Calculated properties

PBEsol+DMFT gives rhombohedral CoCuAl4 [No. 166] (with the lattice vectors of PtCuAl4) a highest long-lived on-site d-electron moment in the paramagnetic (PM) phase of 0.140 μ_B, an instantaneous d-shell moment (maximum over sites) of 1.328 μ_B and a mass enhancement m*/m of 1.173.
MACE-MPA-0 (machine-learned potential) gives BeCdZn2Se4 [R3m] a lowest optical-branch frequency at the BZ center (negative for an imaginary mode) of 31.15 cm-1.
PET-MAD-S 1.6 (machine-learned potential) predicts that LiSnGaF6 [P312] has a ΔHf of -2.81 eV/atom.
DFT-PBEsol gives cubic LiHfRhSn [No. 216] an effective mass of electrons of 2.56 m0.
DFT-PBEsol gives monoclinic HgGa2S2Se2 [No. 5] ([100]–[010] shear strain: +4.5%) (remark: doubtful) a one-third of the trace of the high-frequency dielectric tensor of 7.968 and an isotropically averaged refractive index n(λ → ∞) of 2.823.
DFT-r2SCAN gives tetragonal Mg2AsCl [No. 123] a V/N of 20.1 Å³/atom.
DFT (LDA) predicts that CdGeSe2 [P4/mmm] has a calculated VBM–CBM gap of 0.00 eV.
DFT-r2SCAN gives tetragonal Ti2Pt3 [No. 139] a V/N of 15.3 Å³/atom.
DFT-HSE06 predicts that tetragonal InAl2BN4 [No. 111] (uniaxial [001] strain of +2.4%) has a calculated VBM–CBM gap of 3.39 eV.
DFT-r2SCAN gives ScCa2BiO6 [R3] a static εr of 16.3.
vdW-DF2 gives V6Mo3MnCr2 [Cmmm] a density of states within about 0.4 eV of the Fermi energy of 0.891 states/eV per atom and a ΔE_mix vs. P4/mmm V2MoCr and P4/mmm V2MoMn of -5.074 meV per atom.
PBEsol+U gives anti-ReO3 copper nitride (ε_biax = +2.25% in the (001) plane, all other strains zero) (remark: without LO-TO splitting) a highest Γ-point phonon frequency of 684 cm-1. Measurements on Cu3N (cubic anti-ReO3, Pm-3m) find a highest zone-centre phonon of 629.1 cm⁻¹ (film, FTIR reflectivity and transmissivity).
Stillinger-Weber (force field) predicts that rhombohedral Hg6ZnS2Se5 [No. 160] (remark: without LO-TO splitting) has a highest Γ-point phonon frequency of 340 cm-1.
AM05+U gives monoclinic MgZn2CdTe4 [No. 6] a direction-averaged hole mass mh (harmonic mean) of 0.277 m0.
DFT-r2SCAN gives orthorhombic AgTaWMo [No. 35] a density of states within about 0.2 eV of the Fermi energy of 0.722 states/eV per atom, a mean magnitude of the group velocity on the Fermi surface of 4.709 10⁵ m/s, a free-carrier plasma energy averaged over all directions of 5.973 eV and a directionally averaged resistivity–mean free path product of 8.408 10⁻¹⁶ Ω m².
DFT-r2SCAN gives orthorhombic Li4CuNCl2 [No. 71] a V/N of 15.6 Å³/atom.
DFT (LDA) predicts that monoclinic Sc4AsSb2Bi [No. 10] (biaxially strained by -3.6% in the (001) plane) has a density of states within about 0.2 eV of the Fermi energy of 0.214 states/eV per atom.
PBE0-1/3 predicts that monoclinic CsRb3Tl2Ag2Te4 [No. 6] (with the lattice vectors of CsRb3Tl2In2Te4) has a calculated VBM–CBM gap of 2.91 eV.
DFT-r2SCAN predicts that orthorhombic W2Co3Al [No. 65] has a lattice parameter along the a axis of 4.219 angstrom, a b-axis length of 13.00 angstrom, a c lattice constant of 2.705 angstrom, a crystal density of 12.79 g/cm^3, a mean distance to the closest neighbouring atom of 2.431 angstrom and a shortest center-to-vertex distance in the Al coordination polyhedron of 2.332 angstrom.
DFT-HSE06 gives monoclinic LaY3Pd4O10 [No. 6] a calculated VBM–CBM gap of 2.93 eV.
SOGGA11 gives CaCrF6 [R-3m] (on the lattice of SrCrF6) a density of states within about 0.2 eV of the Fermi energy of 0.989 states/eV per atom, a spin polarization P close to the Fermi level of 100 % and a highest spin moment of any atom of 1.948 μ_B.
BEEF-vdW predicts that tetragonal SrMgZn3 [No. 119] has a V/N of 23.0 Å³/atom.
DFT-HSE06 gives orthorhombic Sr2Na2AsPO8 [No. 38] a calculated VBM–CBM gap of 5.52 eV.
rVV10 gives monoclinic antimony sulfochloride [No. 12] a V/N of 26.0 Å³/atom.